Computed values

* CdZnSSe (No. 156), substitutional arsenic impurity at the sulfur site (AsS) (next to 3 Cd and 1 Zn), 1 in 8: PBE (remark: doubtful: the moment doesn't fit the electron count, so bands are partly filled on this k-mesh) net spin moment of the cell 0.777 μB, largest spin moment on one atom 0.216 μB
* metallic silver, film, in (0001) orientation,, about 12 Å thick, with Au for the outermost Ag: BLYP density of states within about 0.2 eV of the Fermi level 0.271 states/eV per atom
* Ti₄CN (No. 119), substitutional boron impurity at the nitrogen site (BN), 1 in 5: MACE-MPA-0 (machine-learned potential) substitution energy 3.10 eV
* carborundum (No. 12), (100) surface, 19.9 Å film: LDA ionization potential 4.33 eV [experiment: SiC (cubic, F-43m): ionisation energy = 7 eV (photoemission threshold)]
* Si2CGe (Pmm2): PBE lattice constant a 3.478 Å, lattice constant b 3.576 Å, lattice constant c 5.113 Å
* Fe3Pt6NiAg2 (C2/m): MACE-MPA-0 (machine-learned potential) transverse speed of sound in a polycrystal 2.223 km/s, elastic Debye temperature 302.4 K
* Mg₄ZnO₅ (No. 71), (001) surface, 14.9 Å film: rigid-ion Morse (force field) surface energy 2.04 J/m2
* AgInAsI (R3m), (11-20) surface, 6.5 Å film: PET-OMat-S+D3(BJ) (machine-learned potential) surface energy 0.43 J/m2
* Ga₁₂Te₉Se₂S (No. 157): HSE06+D3(BJ)-ATM (remark: doubtful: it includes the strain energy of another functional's geometry) energy of mixing from Ga4Te3Se and Ga4Te3S in the P3m1 structure -1.079 meV/atom
* dihafnium sulfide (No. 194), substitutional oxygen impurity at the sulfur site (OS), 1 in 8: PBE substitution energy -0.98 eV
* Pt₅NiGe₃Si (No. 38), substitutional tin impurity at the germanium site (SnGe) (7-fold site), 1 in 9: PBEsol lattice constant a 7.430 Å, lattice constant b 3.455 Å, lattice constant c 12.03 Å, mean distance from the doped site to its 7 nearest neighbours 2.653 Å, change in volume per atom 1.367 %
* Al₅P₄As (No. 160), neutral missing aluminum atom (VAl) (site 3 of 5), 30-atom cell: PBE (remark: doubtful: the moment doesn't fit the electron count, so bands are partly filled on this k-mesh) calculated widest gap near the Fermi level 0.863 eV, calculated gap between filled and empty levels 0.000 eV
* L10 IrMn (No. 123), substitutional titanium impurity at the manganese site (TiMn), 1 in 16: PBE density of states within about 0.4 eV of the Fermi level 1.044 states/eV per atom, spin polarisation near the Fermi level 2.84 %, net spin moment of the cell 2.91 μB, largest spin moment on one atom 2.732 μB
* TiNbGe₂Si₂ (No. 5), (100) surface, 8.5 Å film: PBEsol surface energy 1.92 J/m2
* CoNi₃Si₈ (No. 221), substitutional zinc impurity at the nickel site (ZnNi), 1 in 6: PBEsol lattice constant a 5.414 Å, mean distance from the doped site to its 8 nearest neighbours 2.438 Å, change in volume per atom 3.423 %
* caesium superoxide (No. 139), under -2% of biaxial strain in the (001) plane: BLYP density of states within about 0.4 eV of the Fermi level 1.449 states/eV per atom
* Li₄CaN₂ (No. 141), (110) surface, 4.0 Å film: MACE-MPA-0+D3(BJ) (machine-learned potential) surface energy 1.89 J/m2
* Hf₃TiSi₂Ge₂ (No. 69): PBEsol (remark: doubtful: it includes the strain energy of another functional's geometry) energy of mixing from Ti2SiGe and Hf2SiGe in the Pmmm structure 17.62 meV/atom
* rock-salt MgSe (Fm-3m), (001) surface, 13.6 Å film: revPBE ionization potential 5.25 eV
* InAlPAs (No. 6), (010) surface, 10.2 Å film: PBE electron affinity 4.25 eV
* diamond cubic elemental tin: GFN1-xTB (tight binding) volume 34.4 Å³/atom [experiment: volume = 34.19 Å³/atom (diffraction)]
* InGaNSb (No. 156), (112̄0) surface, 7.7 Å film: RPBE+D3 ionization potential 4.29 eV
* SnGe₄C (No. 8): PET-OMat-S (machine-learned potential) elastic Debye temperature 312.5 K
* Zr₃Ti₂N₅ (No. 12): PBE lattice constant a 9.973 Å, lattice constant b 4.486 Å, lattice constant c 7.060 Å, density 6.513 g/cm³, mean distance to the nearest neighbour 2.187 Å, β of the conventional cell 134.8 °
* Zr₂CN (No. 123), (110) surface, 11.5 Å film: r2SCAN+SOC density of states within about 0.2 eV of the Fermi level 0.225 states/eV per atom
* niobium monophosphide (No. 187), substitutional chromium impurity at the niobium site (CrNb), under +1.5% of biaxial strain in the (0001) plane, 5.56% Cr: PBE density of states within about 0.4 eV of the Fermi level 0.336 states/eV per atom
* Si₂CO₆ (No. 21): PBEsol (remark: doubtful) hole mass (harmonic mean over directions) 2.383 m_e
* monoclinic hafnium(IV) oxide (No. 14), (010) surface, 7.7 Å film: PBEsol surface energy 2.74 J/m2
* Th₂Al (No. 140), (101) surface, 6.7 Å film: PET-MAD-S 1.6 (machine-learned potential) surface energy 1.28 J/m2
* SrLa₂In (No. 225): PBE density 5.693 g/cm³, mean distance to the nearest neighbour 3.570 Å, lattice constant a 8.244 Å, mean distance from Sr to its 8 nearest neighbours 3.570 Å, mean distance from La to its 8 nearest neighbours 3.570 Å
* silicon(IV) oxide (No. 5), neutral missing oxygen atom (VO) (site 5 of 5), 24-atom cell: HSE06@PBE calculated widest gap near the Fermi level 6.489 eV, calculated gap between filled and empty levels 6.489 eV [experiment: undoped SiO2 (phase not stated): band gap = 9.0 eV (indirect)]
* YRe₂GeC (No. 63): MACE-MPA-0 (machine-learned potential) volume 16.2 Å³/atom